At the WC level, an ultrathin sheet of HfSSe shows a calculated minimum direct band gap of 1.518 eV. According to PBE0@PBE, LiSbS2 (space group R-3m) (+2% uniaxial strain along [11-20], other dimensions held) has a calculated minimum direct band gap of 2.017 eV. According to r2SCAN, ordered In0.6Ga0.4Sb (space group Cm, monoclinic) (uniaxial strain ε = +2.4% along [100]) has a mean atomic volume of 33.1 Å3/atom. At the MACE-MPA-0 (machine-learned potential) level, SrNi2Ag3 (space group P6/mmm) (-0.5% biaxial strain in the (0001) plane) shows a strain energy of 0.316 meV atom⁻¹ and a mean biaxial stress (tension positive) of -0.530 GPa. At the PBE level, β-NiZn (space group Pm-3m, cubic) shows a mean atomic volume of 12.1 Å3/atom. Experiment gives NiZn (Pm-3m) a volume of 12.30 Å³/atom (diffraction). According to PBE+U, CdMnS2 (space group Cm, monoclinic) (uniaxial strain ε = +2.4% along [100]) has a magnetic moment per atom of 0.00 μB/atom. According to PBEsol, Na3As-type Na3Sb ((11-20)-plane biaxial strain: -2.4%) has an a-axis length of 5.224 Å, a lattice parameter c of 9.204 Å, a volumetric mass density of 2.863 g cm⁻³, an average nearest-neighbor distance of 3.039 Å, a shortest bond length from Na to its first coordination sphere of 3.012 Å and a maximum distance from Na to its first-shell neighbors of 3.446 Å. Experiment gives unstrained Na3Sb (hP8, P63/mmc) a = 5.37 Å. Experiment gives unstrained Na3Sb (hexagonal, P63/mmc) a density of 2.67 g/cm³ (calculated density). According to PBEsol, NdFeNi4 (space group P-6m2, hexagonal) (under 12 GPa) (remark: doubtful) has a density of states N(E) averaged over approximately E_F ± 0.2 eV of 3.053 states/eV per atom and a degree of spin polarisation around E_F of 57.09 %. According to r2SCAN+D4, RbPF6 (space group R-3, rhombohedral) has a mean atomic volume of 13.9 Å3/atom. According to PBE, vacancy-ordered double perovskite Rb2PtBr6 (space group Fm-3m) (on the lattice of K2PtBr6) has an electron effective mass m* of 0.51 m₀. According to PET-OMat-S (machine-learned potential), Mn2SSe (space group C2/m) (+1.6% uniaxial strain along [001], other dimensions held) has a strain energy of 0.747 meV atom⁻¹ and a uniaxial stress (+ tensile, − compressive) of 0.866 GPa. According to PBE, ZrAu2 (space group I4/mmm, tetragonal) has a density of states N(E) averaged over approximately E_F ± 0.2 eV of 0.584 states/eV per atom and an avg. Fermi velocity v_F of 2.447 10⁵ m/s. According to PBE, cubic perovskite PbSnO3 has a lowest q = 0 optical phonon frequency ν_opt (minus sign if imaginary) of -111.0 cm^-1. At the PBE+U level, ordered Ge0.5Si0.5O2 (space group C2, monoclinic) shows a calculated minimum direct band gap of 4.313 eV. At the r2SCAN level, ordered NiSi0.5Ge0.5 (space group Pmc2_1, orthorhombic) (remark: doubtful: it includes the strain energy of another functional's geometry) shows a formation energy per atom of -0.35 eV atom⁻¹. At the PBE level, InVC2 (space group R3m, rhombohedral) ((11-20)-plane biaxial strain: +4.5%) shows a mean atomic volume of 15.0 Å3/atom. At the PET-OMAD-S+D3(BJ) (machine-learned potential) level, ordered Sr0.75Ca0.25Se (space group Cmmm, orthorhombic) ((001) biaxial strain, ε_∥ = -2.4%, ε_⊥ = 0) (remark: without LO-TO splitting) shows a top zone-centre optical mode of 216 cm^-1. At the SevenNet-0+D3(BJ) (machine-learned potential) level, hexagonal CdTe shows an incompressibility of 40 GPa. In the lab, CdTe (cubic, F-43m) shows a bulk modulus of 42.4 GPa (298 K). According to r2SCAN, TiMo3CN3 (space group P3m1, trigonal) ((11-20)-plane biaxial strain: -2.25%) has a mean atomic volume of 9.8 Å3/atom. At the vdW-DF-C09 level, LaScB2O6 (space group R-3) (+0.75% uniaxial strain along [11-20]) shows a mean atomic volume of 11.7 Å3/atom. At the PBEsol level, Ti2ZrNbGe2Si6 (space group C222, orthorhombic) shows a maximum distance from Nb to its first-shell neighbors of 2.789 Å. At the r2SCAN level, A-La2O3 (remark: doubtful) shows a directionally averaged hole effective mass (harmonic mean) of 1.563 m₀. According to PET-MAD-S 1.6 (machine-learned potential), Ta2Al3C4 (space group P6_3/mmc, hexagonal) (uniaxial strain ε = +1% along [1-100]) has a strain energy of 1.213 meV atom⁻¹ and a uniaxial stress (+ tensile, − compressive) of 3.527 GPa. According to r2SCAN, Ti3Ta3Ru4Cu2 (space group P-3m1, trigonal) ((0001)-plane biaxial strain: +1.2%) has a strain component in the direction normal to (0001) of -1.065 %. At the PBE level, AlBNP (space group P3m1, trigonal) ((0001)-plane biaxial strain: -2%) (remark: without LO-TO splitting) shows a top zone-centre optical mode of 845 cm^-1. According to rigid-ion Morse (force field), MgZnGeO4 (space group I2_12_12_1, orthorhombic) (+2.4% axial strain along [010] at fixed cross-section) has a strain energy of 2.719 meV atom⁻¹ and a uniaxial stress (+ tensile, − compressive) of 2.990 GPa. At the PBEsol level, ordered Mg0.5Zn0.5WO4 (space group P2, monoclinic) shows an electron effective mass m* of 1.59 m₀. At the PBE level, ordered Co2Hf0.5Zr0.5Si2 (space group Cmmm, orthorhombic) shows a formation energy per atom of -0.77 eV atom⁻¹. According to PBE, zinc-blende Si0.5Ge0.5 has a mean atomic volume of 22.0 Å3/atom. At the PBEsol level, AgGaV2O6 (space group P4/mmm) (on the lattice of AgInV2O6) shows an average nearest-neighbor distance of 2.033 Å and an average distance from the Ga site to its 12 nearest neighbors of 2.649 Å. According to PBE, marcasite-type FeP2 (space group Pnnm, orthorhombic) ((001)-plane biaxial strain: +4.5%) has a lowest q = 0 optical phonon frequency ν_opt (minus sign if imaginary) of 194.9 cm^-1. At the PBE level, HfZrGeO6 (space group P3m1, trigonal) shows a calculated energy gap of 2.14 eV.